| Compound | Space group | measured | Theory | Remark | Result |
|---|---|---|---|---|---|
| KSb | P21/c, monoclinic | volume 37.39 Å³/atom (diffraction) | revPBE | - | volume per atom 42.1 Å³ per atom |
| B20 cobalt monosilicide | P213, cubic | C11 345.3 GPa (single crystal, 300 K), C12 133.2 GPa (single crystal, 6.5 K, sound velocities) | r²SCANh | - | polycrystalline shear modulus G 141 GPa; aggregate Young's modulus 358 GPa; Poisson's ratio of a randomly oriented polycrystal 0.271; C11 443 GPa; C12 169 GPa; C13 169 GPa |
| CsCl-type rhodium aluminide | - | - | revTPSS | - | volume per atom 13.2 Å³ per atom |
| 2H-aluminium nitride | - | refractive index 2.15 (at 413.3 nm) | B3LYP | of the electrons alone, at long wavelengths | n 2.01; birefringence Δn 0.0392 |
| B2 caesium iodide | - | electronic permittivity 3 (table mostly at 300 K) | B3LYP | - | clamped-ion dielectric permittivity ε(∞) 2.86 |
| potassium metaniobate | Pm-3m, cubic | a = 4.018 Å (cubic perovskite) | r²SCAN+rVV10 | - | unit-cell parameter a 3.987 Å |
| marcasite-type osmium diantimonide | - | band gap 0.2 eV | r²SCAN+rVV10, corrected for spin-orbit coupling | - | computed band-gap energy 0.59 eV |
| caesium manganese bromide | P63/mmc, hexagonal | - | optB88-vdW | - | computed band-gap energy 2.00 eV |
| Bi12SiO20 | I23 | - | r²SCAN+D4 | - | computed minimum direct band gap 3.22 eV |
| monoclinic CuMnO2 | - | volume 11.38 Å³/atom (diffraction) | BEEF-vdW | - | volume per atom 12.2 Å³ per atom |
| Rb3Ta2AsS11 | Cc, monoclinic | - | DFT-LDA | - | unit-cell parameter a 14.158 Å; b lattice parameter 12.499 Å; c 9.316 Å; β 99.39 deg |
| chromic fluoride | R-3c, rhombohedral | ordered moment 3 μB (rhombohedral VF3 type, for Cr, neutron diffraction) | OFR2 | - | site-resolved spin magnetic moment of Cr 2.31 μ_B |